First-principles data

Crystal; Space group; Case; Functional; Bulk modulus [GPa]; lab value
ZnAu4; I4/m; -; DFT (PBE); 131; -
LiBO2; Iba2; no spin; r²SCAN+rVV10; 67; -
Nb4CoP; P4/mcc; -; DFT (r2SCAN); 204; -
Al2Zn2La; I4/mmm; -; DFT (r2SCAN); 81; -
Be2Li2O3; Pnnm; -; DFT (r2SCAN); 156; -
Cs2PtCl2F4; I4/mmm; -; r²SCAN+rVV10; 21; -
BeSc2B5; R-3m; -; DFT (PBE); 189; -
Mg6O6S; P2; -; r²SCAN+rVV10; 88; -
WMoO6; P21/c; -; r²SCAN+U; 40; -
PO2; Cm; -; r²SCAN+rVV10; 50; -
Tl2PbZrS4; C2/c; -; r²SCAN+rVV10; 49; -
Mo4GdC4; I4/m; -; DFT (r2SCAN); 207; -
Ag5RbTe3; P4/mmm; -; r²SCAN+rVV10; 38; -
Ga5CoEu; P4/mmm; -; DFT (r2SCAN); 84; -
NiCrSi; Imma; -; DFT (r2SCAN); 171; -
InIr2Th2; P4/mbm; -; DFT (r2SCAN); 132; -
GaMoB; Cmmm; -; DFT (r2SCAN); 174; -
PrSiB3; I-4m2; no spin; DFT (PBE); 135; -
W2Ba4LiN7; P2/c; -; r²SCAN+rVV10; 75; -
SnBr4; P2_1/c; -; r²SCAN+rVV10; 8; -
SnCoZr; P-62m; -; DFT (r2SCAN); 141; -
C14 Mg2Tb; -; -; DFT (PBE); 42; -
CeN; Fm-3m; -; DFT (PBE); 142; bulk modulus = 153 GPa (X-ray diffraction under pressure)
SnV4C3; P6_3/mmc; -; DFT (PBE); 207; -